Simulation summary

Compound & Symmetry & Case & Functional & Result & measured \\
\hline
InS & - & sheet & r2SCAN meta-GGA & ionization energy 6.62 eV & - \\
B1 columbium carbide & - & - & DFT (PBE) & enthalpy of formation -0.64 eV per atom & formation enthalpy = -138 kJ/mol, or -0.715 eV/atom (298 K) \\
Ta (elemental tantalum) & No. 229 & - & DFT (PBEsol) & K$_0$ 211 GPa & bulk modulus = 200 GPa \\
NaSb & No. 14 & - & PET-OMat-S (machine-learned potential) & mean atomic volume 30.6 Å^3/atom & volume = 29.80 Å³/atom (diffraction) \\